| formula | symmetry | case | method | remark | result | expt. |
|---|---|---|---|---|---|---|
| BiSb3SeTe5 | Cm, #8 | two-dimensional structure, 1 monolayer | r²SCAN+D3(BJ) | - | mean electron effective mass 0.12 electron masses | - |
| Ta3Al2C | P4132, #213 | P_C center, 1/4 substitution | r²SCAN | doubtful | substitution energy 0.85 eV | - |
| Fe2AlGe | Pm-3m, #221 | Pb_Ge center (site 1 of 2), 1/8 substitution | r²SCAN | doubtful: the cells may be in different spin or electronic states, so their differences needn't come from the stated change | lattice constant a 5.767 Å; mean distance from the doped site to its 8 nearest neighbours 2.550 Å; change in volume per atom 4.977 % | - |
| LiCaAlN2 | P21/c, #14 | In_Ca center, 1/8 substitution | HSE06 | - | lattice constant a 5.776 Å; lattice constant b 6.832 Å; lattice constant c 5.792 Å; mean distance from the doped site to its 12 nearest neighbours 2.773 Å; change in volume per atom 0.781 % | - |
| Mn3SnC | Pm-3m, #221 | - | r²SCAN | - | lattice constant a 4.146 Å | a = 3.997 Å (cubic antiperovskite, 300 K, powder XRD) |
| ScZrPd4Ga2 | P-6m2, #187 | Sc_Zr^× center, cell size N_atoms = 32 | r²SCAN+SOC | - | density of states within about 0.4 eV of the Fermi level 0.542 states/eV per atom | - |
| TiPd4 | I4/m, #87 | - | r²SCAN+SOC | - | calculated band gap 0.00 eV | - |
| ScRhZn4 | F-43m, #216 | V_Rh^× center, supercell size: 24 atoms, reference: pure elements | MACE-MPA-0 (machine-learned potential) | - | formation energy 3.10 eV | - |